Computed values

Within GGA-PBEsol, hexagonal La2O3 (biaxially strained by +1.5% in the (0001) plane) (remark: without LO-TO splitting) is found to have a highest phonon wavenumber at q = 0 (without LO–TO splitting) of 436 cm^-1. In the lab, unstrained La2O3 (P-3m1) shows a highest zone-centre phonon of 408 cm⁻¹ (single crystal, Raman spectroscopy).

Within CHGNet 0.3.0 (machine-learned potential), monoclinic Ir2WTiO8 (iridium tungsten titanium oxide) [Pm] (remark: without LO-TO splitting) is found to have a highest phonon wavenumber at q = 0 (without LO–TO splitting) of 678 cm^-1.